Computed values

PBE+D3(BJ) run on rhombohedral Sb2SeTe2 (R3m, no. 160), magnesium at the antimony position (Mg_Sb) (next to 3 Se and 3 Te), 1 out of 14 finished: a = 4.163 Å, c-axis length = 29.18 Å, doped-site bond distance d_avg, averaged over the 6 nearest neighbours = 2.882 Å, ΔV_atom/V_atom = -0.989 %
DFT (PBE) run on monoclinic MgHgZn3S5 (Cm, no. 8), neutral magnesium on the zinc site (Mg_Zn) (site 2 of 3), relative to the pure elements, supercell of 30 atoms (remark: doubtful: it includes the strain energy of another functional's geometry) finished: E_form = -1.1 eV
MACE-MPA-0 (machine-learned potential) run on LaScTe (P4/nmm), (100) surface, 6.7 Å film finished: surface energy σ = 0.7 J/m2
r2SCAN meta-GGA run on (110)-oriented orthorhombic TiTaSi4 surface (F222, no. 22), 8.3 Å thick film finished: work function = 4.2 eV
r2SCAN+D3(BJ) run on orthorhombic disilicon dinitride oxide (Cmc21, no. 36), neutral missing nitrogen atom (V_N), relative to the pure elements, supercell of 30 atoms (remark: doubtful: it includes the strain energy of another functional's geometry) finished: E_form = 6.1 eV
DFT (PBE) run on (010)-oriented monoclinic ordered Hf0.5Ti0.5Si surface (P21/m, no. 11), 3.7 Å thick film finished: work function = 4.2 eV
DFT-LDA run on TiO2-II (Pbcn), (001) surface, 7.3 Å film finished: surface energy σ = 1.6 J/m2 [lab value: TiO2 (rutile, P42/mnm): mean surface energy 2.2 J/m² (anhydrous surface)]
DFT (PBE) run on (001)-oriented orthorhombic Ti2MoSi6 surface (C222, no. 21), 19.6 Å thick film finished: mean nearest-neighbour distance = 2.560 Å, vertical distance between the film's topmost and bottommost nuclei = 17.52 Å, smallest interatomic separation = 2.543 Å
r2SCAN meta-GGA run on AlNbO4 (P21), (100) surface, 4.9 Å film finished: calculated E_gap = 3.6 eV
DFT (PBE) run on orthorhombic Sn3SbAs2 (Immm, no. 71) finished: E_f = 0.0 eV per atom
DFT (PBEsol) run on rock-salt InN (Fm-3m), (110) surface, 4.9 Å film finished: surface energy σ = 1.8 J/m2
DFT-LDA run on BiPO4 (Cmcm) finished: V/N = 13 Å^3/atom [lab value: BiPO4 (P21/m): volume 13.44 Å³/atom (diffraction)]
vdW-DF-cx run on monoclinic ZrTi2N3 (C2/m, no. 12), hafnium at the zirconium position (Hf_Zr), 1 out of 5 finished: average DOS within approximately ±0.4 eV of the Fermi level = 0.423 states/eV per atom
DFT (PBE) run on rhombohedral SbNiO3 (R3, no. 146), fluorine at the oxygen position (F_O) (site 2 of 2), 1 out of 24 finished: a = 5.386 Å, c-axis length = 14.44 Å, doped-site bond distance d_avg, averaged over the 4 nearest neighbours = 2.310 Å, ΔV_atom/V_atom = 1.030 %
r2SCAN meta-GGA run on (101)-oriented tetragonal Ca3Cu2O4Cl2 surface (I4/mmm, no. 139), 7.6 Å thick film finished: work function = 5.4 eV
LDA (VWN) run on cubic NbV (Pm-3m, no. 221) finished: average DOS within approximately ±0.4 eV of the Fermi level = 1.594 states/eV per atom, directionally averaged bare plasma frequency = 8.223 eV, direction-averaged resistivity scaling figure of merit (ρ0λ) = 3.689 10⁻¹⁶ Ω m²
PET-OMat-S (machine-learned potential) run on TiSi (Cmmm), neutral Si-on-Ti antisite, under +0.8% of biaxial strain in the (010) plane, 32-atom cell, Si-rich finished: E_form = 0.2 eV
DFT (PBE) run on tetragonal LaCu2Ge2 (I4/mmm, no. 139), neutral missing germanium atom (V_Ge), 25-atom supercell finished: average DOS within approximately ±0.4 eV of the Fermi level = 0.374 states/eV per atom
r2SCAN meta-GGA run on monoclinic BiSb3S3Te3 (Cm, no. 8) finished: calculated E_gap = 0.3 eV
DFT (PBEsol) run on InBP2 (P3m1), (11-20) surface, 3.7 Å film finished: electron affinity = 4.6 eV
HSE06@PBE run on orthorhombic tridymite (silicon dioxide) (C2221, no. 20), (110) surface, 13.0 Å thick film finished: calculated direct gap Eg,dir = 3.690 eV [lab value: bulk SiO2 (P42/mnm): optical gap 8.75 eV (single crystal, 290 K, optical absorption threshold)]
r2SCAN meta-GGA run on rhombohedral ordered Sc0.5In0.5N (R-3m, no. 166), neutral missing scandium atom (V_Sc), 28-atom supercell finished: calculated largest Eg near the Fermi energy = 2.752 eV, calculated HOMO-LUMO energy gap ΔEHL = 0.000 eV
rev-vdW-DF2 run on Ge2Sc2Se5 (P-3m1), sheet, 1 layer finished: E_f = -1.0 eV per atom
DFT (PBEsol) run on HfTiO4 (Pmma), (100) surface, 5.8 Å film finished: mean nearest-neighbour distance = 1.905 Å, vertical distance between the film's topmost and bottommost nuclei = 4.777 Å, smallest interatomic separation = 1.756 Å